{"compound": "Ba5IrGe2", "space_group": "Fmmm", "method": "r²SCAN", "calculated band gap [eV]": 0.00}
{"compound": "CsGeBr2Cl", "space_group": "Cm", "method": "r²SCAN+rVV10", "formation energy per atom [eV per atom]": -1.36}
{"compound": "CsLiTl2Cl6", "space_group": "F-43m", "method": "rev-vdW-DF2", "magnetic moment [μB/atom]": 0.00}
{"compound": "AgSn2As2", "space_group": "R-3m", "method": "r²SCAN", "mass density [g/cm³]": 6.69, "cohesive energy of the solid [eV per atom]": 2.99, "density of states at the Fermi energy [per eV per atom]": 0.21}
{"compound": "Si2O3(OH)2", "space_group": "C2", "method": "DD-r²SCANH", "lowest direct band-to-band transition energy minus band gap in DD-r2SCANH [eV]": 0.04}
{"compound": "Li4TiO4", "space_group": "P-43m", "method": "r²SCAN", "formation energy per atom [eV per atom]": -2.50}
{"compound": "LaPd2P2", "space_group": "I4/mmm", "method": "PBEsol", "atomic volume [Å3/atom]": 17.1}
{"compound": "CuCoO(PO4)", "space_group": "C2/c", "method": "r²SCAN+U", "atomic volume [Å3/atom]": 10.8}
{"compound": "K4CdZnS4", "space_group": "Pccm", "method": "r²SCAN+rVV10", "mass density [g/cm³]": 2.85, "decomposition energy ΔEd (compound minus competing phases) [meV/atom]": 5, "cohesive energy of the solid [eV per atom]": 3.12}
{"compound": "BiHgF5", "space_group": "P3m1", "method": "G0W0@r²SCAN (with r²SCAN's spin-orbit coupling added)", "calculated minimum direct band gap (G0W0+SOC) [eV]": 4.05, "calculated difference between the direct and fundamental band gaps (G0W0+SOC) [eV]": 0.33}
{"compound": "Sm3B2N4", "space_group": "Immm", "method": "PBE", "shear modulus μ [GPa]": 94, "elastic modulus (E) [GPa]": 234}
{"compound": "RbMnBr2Cl2", "space_group": "R-3", "method": "PBE", "formation energy per atom [eV per atom]": -1.21}
{"compound": "Ba3Fe2IrO9", "space_group": "R3m", "method": "r²SCAN", "magnetic moment [μB/atom]": 0.20}
{"compound": "LiCuSi", "space_group": "Cmcm", "method": "r²SCAN", "formation energy per atom [eV per atom]": -0.20}
{"compound": "K2CuNbSe4", "space_group": "Fddd", "method": "r²SCANh", "formation energy per atom [eV per atom]": -1.15}
{"compound": "CaLaNiO4", "space_group": "I4mm", "method": "r²SCAN+rVV10", "formation energy per atom [eV per atom]": -2.73}
{"compound": "CsMnCl4", "space_group": "R-3", "method": "PBE", "calculated smallest valence-to-conduction band separation at the same k-point [eV]": 1.76}
{"compound": "ThNF", "space_group": "P4/nmm", "experiment": "ThNF (R-3m): band gap 3.0 eV (approximate experimental value)", "method": "HSE06", "calculated band gap [eV]": 3.62}
{"compound": "Mn2Co4InSb", "space_group": "P4/mmm", "method": "r²SCAN", "atomic volume [Å3/atom]": 13.2}
{"compound": "U3NbSb5", "space_group": "P63/mcm", "method": "r²SCAN+rVV10", "formation energy per atom [eV per atom]": -0.58}
{"compound": "ZnFeF4", "space_group": "Cmmm", "method": "r²SCAN+U", "magnetic moment [μB/atom]": 0.00}
{"compound": "Ag2PbSiS4", "space_group": "I-42m", "method": "r²SCAN+rVV10", "atomic volume [Å3/atom]": 21.4}
{"compound": "MnTaO3F", "space_group": "P21", "method": "r²SCAN+U", "calculated smallest valence-to-conduction band separation at the same k-point [eV]": 2.86}
{"compound": "Be3ScO3(BO3)", "space_group": "R3", "method": "r²SCAN", "compression modulus [GPa]": 153}
{"compound": "hexagonal Laves phase HfCr2", "experiment": "density 10.2 g/cm³ (C14)", "method": "r²SCAN", "mass density [g/cm³]": 10.01, "decomposition energy ΔEd (compound minus competing phases) [meV/atom]": 105, "cohesive energy of the solid [eV per atom]": 4.34, "density of states at the Fermi energy [per eV per atom]": 0.55}
{"compound": "NaRa2IO6", "space_group": "Fm-3m", "method": "r²SCAN", "ΔE for O2 release [eV per molecule]": 3.15, "first-step weight loss due to O2 release [%]": 9.2}
{"compound": "NbRe2B", "space_group": "Cmcm", "method": "r²SCAN", "shear modulus μ [GPa]": 184, "elastic modulus (E) [GPa]": 464}
{"compound": "MgCdS2", "space_group": "Cmmm", "method": "r²SCAN+rVV10", "mass density [g/cm³]": 3.37, "cohesive energy of the solid [eV per atom]": 3.49}
{"compound": "Bi2O2Te", "space_group": "I4/mmm", "method": "QSGW", "QSGW direct band gap [eV]": 1.82}
{"compound": "Zr3Ni3Bi4", "space_group": "I-43d", "system": "no spin", "method": "PBE", "atomic volume [Å3/atom]": 20.6}
{"compound": "Ce2Fe4SiP3", "space_group": "P4mm", "method": "r²SCAN", "formation energy per atom [eV per atom]": -0.80}
{"compound": "SrReO3", "space_group": "Pnma", "method": "r²SCAN", "mass density [g/cm³]": 8.58, "decomposition energy ΔEd (compound minus competing phases) [meV/atom]": 62, "cohesive energy of the solid [eV per atom]": 5.88}